First-principles data

Formula  Space group  Theory  Remark  Highest zone-center phonon [cm⁻¹]  lab value
Na3P  Fm-3m, No. 225  GGA-PBEsol  without LO-TO splitting  202  -
FePb2TaO6  C2/m, No. 12  PET-OMat-S (machine-learned potential)  without LO-TO splitting  741  -
cubic Ag2O  -  MACE-MPA-0 (machine-learned potential)  without LO-TO splitting  479  highest zone-centre phonon 540 cm⁻¹ (powder, 300 K, far-infrared absorption)
K2ZrMoO6  P4/mmm, No. 123  PET-OMat-S (machine-learned potential)  without LO-TO splitting  728  -